Simulation summary

Task: estimate the PBEsol result for Ca4Ni4Ga (space group C2/m).
Answer: lowest zone-center optical phonon frequency (negative if imaginary) 87.85 cm-1

Task: estimate the SCAN result for gold (space group Cmcm, no. 63).
Answer: average volume per atom 17 Å^3/atom
When Au (Fm-3m) is measured, the volume is 16.96 Å³/atom (diffraction).